With SevenNet-0 (machine-learned potential), we obtain for ordered Mg0.4Zn0.6S0.8Te0.2 (space group R3m) (+0.75% biaxial strain in the (0001) plane) a mean atomic volume of 23.4 Å3/atom.

With PBEsol, we obtain for ZrPtSi (space group F-43m) (remark: doubtful) a directionally averaged lattice thermal conductivity κ_L at room temperature of 16.42 W m⁻¹ K⁻¹ and a Tr(κ_L)/3 at room temperature with zero isotopic mass variance of 16.81 W m⁻¹ K⁻¹.

Calculations on TiVZn4 (space group P4/mmm) with PBEsol yield a D(E) averaged from about 0.2 eV below to about 0.2 eV above E_F of 0.616 states/eV per atom, a modulus of rigidity (Hill average) of 61.16 GPa, a VRH Young's modulus of 158.0 GPa, an elastic stiffness constant C11 of 190.1 GPa, an elastic stiffness constant C12 of 81.99 GPa and an elastic stiffness constant C13 of 108.7 GPa.

With r2SCAN, we obtain for BaYSe2F (space group P4/mmm) (-2% biaxial strain in the (001) plane) a calculated energy gap of 1.91 eV.

With HISS+SOC, we obtain for stannite Cu2CdSiTe4 a calculated energy gap of 1.46 eV.

With r2SCAN, we obtain for AgCuZnSnTe4 (space group I-4) (on the lattice of AgCuZnGeTe4) a nearest-neighbor distance averaged over all atoms of 2.591 Å and a mean bond length between the Sn site and its 4 nearest neighbours of 2.775 Å.

Calculations on Cs2TiF6 (space group Fm-3m) with PBEsol yield a formation energy of -3.30 eV per atom.

With vdW-DF2, we obtain for IrSi2 (space group Fm-3m) a mean atomic volume of 16.9 Å3/atom.

Calculations on SbAs3N4O4 (space group P1) with HSE06 (remark: doubtful) yield a harmonic mean of the directional hole effective masses of 2.369 m_e.

Calculations on RbLi2H3 (space group I4/mmm) with r²SCAN+D3(BJ) yield a maximum phonon frequency at Γ (simulation cell) of 1048 1/cm.

With rev-vdW-DF2, we obtain for Pb3Zn2SeSTe3 (space group Cm) a harmonic mean of the directional hole effective masses of 0.582 m_e and an energy of mixing ΔE_mix (reference states: Pb3Zn2S2Te3 and Pb3Zn2Se2Te3, both in space group Cm) of -3.452 meV/atom.

With HSE06, we obtain for LiClF2 (space group R-3m) a calculated E_g^dir of 3.444 eV.

Calculations on Cd4Zn3S6Se (space group R3m) (at 1 GPa) with r²SCAN0 yield a mean atomic volume of 22.8 Å3/atom.

Calculations on TiAg2Ga (space group P63/mmc) with PBEsol yield a calculated energy gap of 0.00 eV.

With SevenNet-0 (machine-learned potential), we obtain for BaRhAs2 (space group R-3m) (remark: doubtful: it relaxed to a cell whose proportions differ from the given one's by over 8%) a mean atomic volume of 23.2 Å3/atom.

Measurements on TaSi2 (P6422) find a volume of 14.47 Å³/atom (diffraction). With HSE06, we obtain for C40 TaSi2 (space group P6422) a mean atomic volume of 14.4 Å3/atom.

Calculations on Li2BaTiO4 (space group I-42m) with HSE06 (remark: without LO-TO splitting) yield a highest-frequency Γ mode without LO–TO splitting of 744 1/cm.

Calculations on CoPd5GeSi2 (space group Amm2) with MACE-MPA-0 (machine-learned potential) (remark: without LO-TO splitting) yield a highest-frequency Γ mode without LO–TO splitting of 366 1/cm.

Calculations on ordered K0.25Rb0.75AgSe (space group I4mm) (+5.4% shear strain between [001] and [110]) with r2SCAN (remark: without LO-TO splitting) yield a highest-frequency Γ mode without LO–TO splitting of 142 1/cm.

With LDA, we obtain for LiYPdSn (space group F-43m) (remark: without LO-TO splitting) a highest-frequency Γ mode without LO–TO splitting of 344 1/cm.

With rVV10, we obtain for CdI2-type VI2 (space group P-3m1) (+3% uniaxial strain along [1-100], other dimensions held) a lowest zone-centre optic mode frequency (negative when imaginary) of 84.50 1/cm.

With PBEsol, we obtain for hcp Au (space group P63/mmc) (+0.5% uniaxial strain along [11-20]) a D(E) averaged from about 0.2 eV below to about 0.2 eV above E_F of 0.298 states/eV per atom and an average band velocity magnitude at E_F of 12.87 10⁵ m/s.

Calculations on SrCuSi (space group P63/mmc) with BEEF-vdW yield a mean atomic volume of 23.2 Å3/atom.

With rVV10, we obtain for V2Te (space group P4/nmm) an incompressibility of 66 GPa.

Calculations on Sn2Ge7Si3 (space group P3m1) with r²SCAN+rVV10 yield a formation energy of 0.09 eV per atom.

With HSE06+D3(BJ), we obtain for ZnAl2SnO6 (space group P-3m1) a calculated energy gap of 0.53 eV.

With AM05+SOC, we obtain for SnPbGe2 (space group Pmc21) (+0.8% biaxial strain in the (001) plane) a D(E) averaged from about 0.2 eV below to about 0.2 eV above E_F of 0.091 states/eV per atom.

As measured, HgSe (F-43m) has a volume of 28.07 Å³/atom (diffraction). Calculations on zinc-blende HgSe with r2SCAN yield a mean atomic volume of 29.6 Å3/atom.

Calculations on MgScCuZn (space group F-43m) with rev-vdW-DF2 yield a D(E) averaged from about 0.2 eV below to about 0.2 eV above E_F of 0.537 states/eV per atom and an average band velocity magnitude at E_F of 5.283 10⁵ m/s.

Calculations on ordered SnS0.75Se0.25 (space group P4/mmm) with r2SCAN yield a mean atomic volume of 25.1 Å3/atom.

With LDA, we obtain for Sn2PbGeSe2Te2 (space group Pm) (+0.8% biaxial strain in the (001) plane) an energy relative to the unstrained structure of 0.872 meV/atom and an average in-plane stress (tensile positive) of 0.645 GPa.

Calculations on TiNbAl6 (space group Cmmm) with r²SCAN-L yield a formation energy of -0.44 eV per atom.